According to HSE06@PBE, cubic cadmium monosulfide [F-43m] has a theoretical minimum direct band gap of 2.024 eV. Experiment gives it a band gap of 2.4 eV (zincblende, 300 K, direct). According to HSE06@PBE, LiAuI4 [P21/c] has a theoretical minimum direct band gap of 1.164 eV. At the DFT-LDA level, Rb₃BrI₂ [P4/mmm] shows a theoretical minimum direct band gap of 3.478 eV. According to GGA-PBEsol, CuIn5Se8 [P-42m] (+1% biaxial strain in the (001) plane) (remark: doubtful: the gap is so narrow that the bands may be crossed or inverted) has a theoretical minimum direct band gap of 0.127 eV. When CuIn5Se8 (P-42m) is measured, the band gap is 1.32 eV (film). According to GW (G0W0@PBE), GaAl₂As₃ [P3m1] has a theoretical minimum direct band gap of 1.450 eV. At the r2SCAN+D4 level, ordered In₀.₇₅Ga₀.₂₅Se₀.₇₅S₀.₂₅ [P3m1] (-4.5% (0001) biaxial strain) shows a theoretical minimum direct band gap of 1.747 eV. At the PBE0 level, Ag₃AsSe₃ [R3c] (+1.5% (0001) biaxial strain) shows a theoretical minimum direct band gap of 2.357 eV. At the PBEsol0 level, Sc₂Ge₂Se₂S₃ [P3m1] shows a theoretical minimum direct band gap of 1.954 eV. According to HSE06@PBE, wurtzite beryllium telluride [P6₃mc] ([11-20] axis strained uniaxially by -0.75%) has a theoretical minimum direct band gap of 3.556 eV. Experiment gives unstrained BeTe (F-43m) a smallest direct gap of 4.1 eV (298 K). At the HSE06@PBE level, BaPbHf2O6 [P4/mmm] (at 7.5 GPa) shows a theoretical minimum direct band gap of 5.127 eV. According to HSE06@PBE, NaO₄I [I4₁/a] ([110] axis strained uniaxially by -1.2%) has a theoretical minimum direct band gap of 4.009 eV. According to GW (G0W0@PBE), open-framework Si (Si24) [Cmcm] has a theoretical minimum direct band gap of 1.113 eV. In experiments on it, the smallest direct gap is 1.39 eV (powder, optical absorption edge). According to DFT-LDA, ordered In₀.₂₅Ga₀.₇₅P₀.₂₅As₀.₇₅ [Pm] (remark: doubtful: the gap is so narrow that the bands may be crossed or inverted) has a theoretical minimum direct band gap of 0.054 eV. According to GGA-PBE, Cd₂SnMgO₄ [Pmm2] (+0.8% (001) biaxial strain) has a theoretical minimum direct band gap of 1.734 eV. At the GGA-PBE level, Ta2O5 [Pmmn] (+0.5% biaxial strain in the (001) plane) shows a theoretical minimum direct band gap of 2.874 eV. In experiments on unstrained Ta2O5 (Amm2), the band gap is 4.0 eV (powder, diffuse reflectance). At the HSE06@PBE level, ordered Hf₀.₂₅Zr₀.₇₅O₂ [Amm2] (pressurized to 15 GPa) shows a theoretical minimum direct band gap of 6.309 eV.